Simulation summary

| Compound | Symmetry | System | Functional | V_0 (LDA) [Å³/atom] | E_f (LDA) [eV atom⁻¹] | experiment |
|---|---|---|---|---|---|---|
| LiSn3 | F-43m | compare: mixture | DFT (LDA) | 27.48 | -0.123 | - |
| tetragonal Zn2Pd2Sr | I4/mmm | compare: mixture | DFT (LDA) | 18.69 | -0.520 | - |
| rhombohedral potassium bromate | R3m | compare: mixture | DFT (LDA) | 15.04 | -0.884 | volume = 16.95 Å³/atom (diffraction), formation enthalpy = -360.2 kJ/mol (298 K) |
| tetragonal ZnNaP | P4/nmm | compare: structure | DFT (LDA) | 17.55 | -0.428 | - |
| rhombohedral cadmium cyanamide | R-3m | compare: mixture | DFT (LDA) | 12.51 | -0.048 | volume = 13.10 Å³/atom (diffraction) |
| AgAl | P213 | compare: mixture | DFT (LDA) | 15.85 | -0.075 | AgAl (R-3m): volume = 17.18 Å³/atom (diffraction) |
| cubic Ir3ScB | Pm-3m | compare: mixture | DFT (LDA) | 13.52 | -0.639 | volume = 12.79 Å³/atom (diffraction) |
| Li2PtBi | F-43m | compare: mixture | DFT (LDA) | 16.40 | -0.561 | - |
| cubic Ga3Ca | Pm-3m | compare: mixture | DFT (LDA) | 18.34 | -0.362 | - |
| B2 PdCa | - | compare: structure | DFT (LDA) | 19.84 | -0.667 | - |
| orthorhombic Ga2Zr | Cmmm | compare: structure | DFT (LDA) | 16.83 | -0.634 | volume = 17.69 Å³/atom (diffraction) |
| trigonal SnPbTe4 | P3m1 | compare: mixture | DFT (LDA) | 30.47 | -0.108 | - |
| LiCa2NpO6 | P21/c | compare: mixture | DFT (LDA) | 12.11 | -3.021 | - |
| Heusler InCu2Lu | - | compare: mixture | DFT (LDA) | 16.09 | -0.342 | volume = 17.24 Å³/atom (diffraction) |
| tetragonal Nb2TaO3 | P4/mmm | compare: mixture | DFT (LDA) | 12.02 | -2.350 | - |
| hexagonal Ti2B2O | P-6m2 | compare: mixture | DFT (LDA) | 8.67 | -1.813 | - |
| tetragonal calcium thioaluminate | I-4 | compare: structure | DFT (LDA) | 21.04 | -1.430 | - |
| tetragonal Be2SiS4 | I-42m | compare: mixture | DFT (LDA) | 16.15 | -0.915 | - |
| tetragonal Cu2KSe2 | I4/mmm | compare: unasked | DFT (LDA) | 19.64 | -0.546 | Cu2KSe2 (Fmmm): volume = 21.91 Å³/atom (diffraction) |
| orthorhombic V2B3 | Cmcm | compare: mixture | DFT (LDA) | 7.94 | -0.863 | volume = 8.41 Å³/atom (diffraction), formation enthalpy = -82.5 kcal/mol (298 K) |
| CuBe2BS4 | I-4 | compare: mixture | DFT (LDA) | 13.67 | -0.766 | - |
| cubic TaK2SbO6 | Fm-3m | compare: mixture | DFT (LDA) | 12.22 | -2.462 | - |
| tetragonal Ga2Pd2Sr | I4/mmm | compare: mixture | DFT (LDA) | 18.79 | -0.731 | - |
| orthorhombic cobalt diphosphide | Pnnm | compare: structure | DFT (LDA) | 12.42 | -0.686 | - |